TaNi4Al3 (R-3m) / DFT (r2SCAN) / calculated density 8.22 g/cm³ / E_hull (compound itself excluded from the hull) 45 meV per atom / total DOS at the Fermi energy 0.51 per eV per atom
ZrO(OH)2 (P21/c) / DFT (r2SCAN) / r2SCAN high-frequency relative permittivity 3.84
LaZr3N5 (Cmcm), (130) surface / DFT (r2SCAN) / ionization potential 3.48 eV
FeSi2 (Cmce) / hybrid DFT (HSE06) / calculated band gap 1.60 eV [lab value: band gap = 0.89 eV (β, direct, optical absorption)]
Hg3In2O6 (P63/mcm) / a learned potential, on slabs that it relaxed and DFT didn't / ⟨γ⟩_Wulff (MLIP-relaxed slabs, not DFT-relaxed) 0.63 J m-2 / relative area of the predominant {hkl} family on the equilibrium crystal shape (ECS), from MLIP-optimized slabs without DFT reoptimization 44 % / flatness of the equilibrium crystal shape from slabs relaxed with a machine-learning potential rather than DFT 1 / Wulff shape elongation (MLIP-relaxed slabs, no DFT relaxation) 2.03 / sphericity Ψ of the Wulff construction from slabs optimized with a machine-learned interatomic potential and not with DFT 0.89
TiAl3 (titanium trialuminide) (R-3m) / DFT (r2SCAN) / bulk modulus 103 GPa [lab value: TiAl3 (I4/mmm): bulk modulus = 97 GPa (ultrasonic pulse echo)]
SrCa2Al6C6 (P-3m1) / DFT (r2SCAN) / calculated density 3.33 g/cm³ / E_hull (compound itself excluded from the hull) 2 meV per atom / cohesive energy Ec 5.19 eV per atom
CsCl-type osmium monosilicide / DFT (r2SCAN) / shear modulus 142 GPa / Young's modulus E 372 GPa
Nb3Pt2B7 (P-3m1), (01-19) surface / DFT (r2SCAN) / electron work function 4.67 eV
Ba4Ni3V(P2O7)4 (P1) / r2SCAN+U / bulk modulus 60 GPa
TiTaC (P-1) / DFT (PBEsol) / shear modulus 109 GPa / Young's modulus E 277 GPa
GaTeBr (P3m1) / r2SCAN+D4 / calculated density 4.72 g/cm³ / E_hull (compound itself excluded from the hull) 21 meV per atom [lab value: GaTeBr (phase not stated): density = 4.83 g/cm³]
ZrTaRu2SbTe (P-4m2) / DFT (r2SCAN) / shear modulus 71 GPa / Young's modulus E 187 GPa
HfNi2Si2 (I4/mmm), (116) surface, no spin / DFT (r2SCAN) / surface energy σ 2.02 J m-2
beryl (Be3Al2Si6O18) / DFT (r2SCAN) / calculated density 2.63 g/cm³ / E_hull (compound itself excluded from the hull) -5 meV per atom / cohesive energy Ec 6.44 eV per atom [lab value: density = 2.68 g/cm³ (beryl, natural red gem)]
Ca4Nb2O9 (P21/c) / DFT (r2SCAN) / shear modulus 71 GPa / Young's modulus E 181 GPa
GdLuGaAlO6 (I41/a) / hybrid DFT (HSE06) / electronic dielectric constant 3.58 / wavenumber of the lowest optical phonon at the Γ point 64 1/cm / top of the phonon spectrum at Γ with the LO–TO correction applied 795 1/cm
Cd3Al7B12 (P31m) / DFT (r2SCAN) / calculated band gap 0.00 eV
Ta3Cr3C (Fd-3m) / DFT (r2SCAN) / atomic volume 13.4 Å^3/atom
Na2AgAs (Cmme), (001) surface / r2SCAN+rVV10 / ionization potential 3.74 eV
LiY4AlSi2 (I4/mcm) / DFT (PBEsol) / mean E_vac for a set of vacancies 2.10 eV
Cu11MnSiO4(PO4)3 (Pm) / DFT (r2SCAN) / calculated density 5.06 g/cm³ / E_hull (compound itself excluded from the hull) 125 meV per atom / cohesive energy Ec 4.69 eV per atom
GaCrMoO6 (P42nm) / r2SCAN+U / calculated Eg (direct) 1.38 eV
Rb2Cu2TeS (Pmma) / HSE06+D3 / heat of formation -0.71 eV per atom
NiPd3 (Pm-3m) / DFT (r2SCAN) / atomic volume 14.0 Å^3/atom
Hf3Co4Sb3 (P3m1) / DFT (r2SCAN) / shear modulus 82 GPa / Young's modulus E 209 GPa
Cs11Sb3O13 (P1), temperature: 1200 / PET-MAD corrected by r2SCAN, by heating in classical dynamics / transition temperature Ttr for the first symmetry change of the mean structure (MD, DFT-corrected interatomic potential) 150 K
YIr5 (P6/mmm) / DFT (r2SCAN) / heat of formation -0.30 eV per atom
Rh2Si3Te3 (Pc), (110) surface / r2SCAN+rVV10 / surface energy σ 0.87 J m-2
Al2GeO5 (C2/c) / hybrid DFT (HSE06) / atomic volume 9.0 Å^3/atom
Re3Co (R-3m) / DFT (r2SCAN) / shear modulus 167 GPa / Young's modulus E 433 GPa
Bi6O8S (R-3) / DFT (r2SCAN) / r2SCAN high-frequency relative permittivity 6.21